Computed values

formula	symmetry	case	method	result	measured
Nb<sub>2</sub>S<sub>5</sub>	No. 10	-	DFT-PBE	E<sub>form</sub> -0.6 eV/atom	-
SrFe<sub>3</sub>Sn<sub>6</sub>	No. 63	-	DFT-PBE	mean atomic volume 22 Å^3/atom	-
Ba3SrTa2O9	P-3m1	-0.8% biaxial strain in the (11-20) plane	HSEsol	theoretical E<sub>g</sub> (direct) 5.030 eV	-
HInO<sub>2</sub>	No. 31	-1.2% (001) biaxial strain	DFT-PBE	electron band mass 0.23 m₀	-
ZrSe2	P21/c	-	MACE-MPA-0 (machine-learned potential)	mean atomic volume 23 Å^3/atom	-
MgReAs<sub>2</sub>	No. 160	-	DFT-PBE	density of electronic states g(E) within roughly 0.2 eV on either side of the Fermi level 0.950 states/eV per atom; average v<sub>F</sub> 2.468 10⁵ m/s	-
Li3VO4	Pmn21	at 12 GPa	DFT-PBEsol	lattice parameter a 6.395 angstrom; b-axis lattice constant 5.464 angstrom; unit cell dimension c 4.007 angstrom; calculated density 3.220 g/cm^3; mean distance to the closest neighbouring atom 1.777 angstrom; minimum first-shell distance around V 1.715 angstrom	Li3VO4 (Pmn21): a = 6.326, b = 5.446, c = 4.947 Å (diffraction, on the paper's own axes)
CaCNAs	No. 160	-	vdW-DF-cx	hole effective mass (harmonic mean over directions) 0.374 m₀	-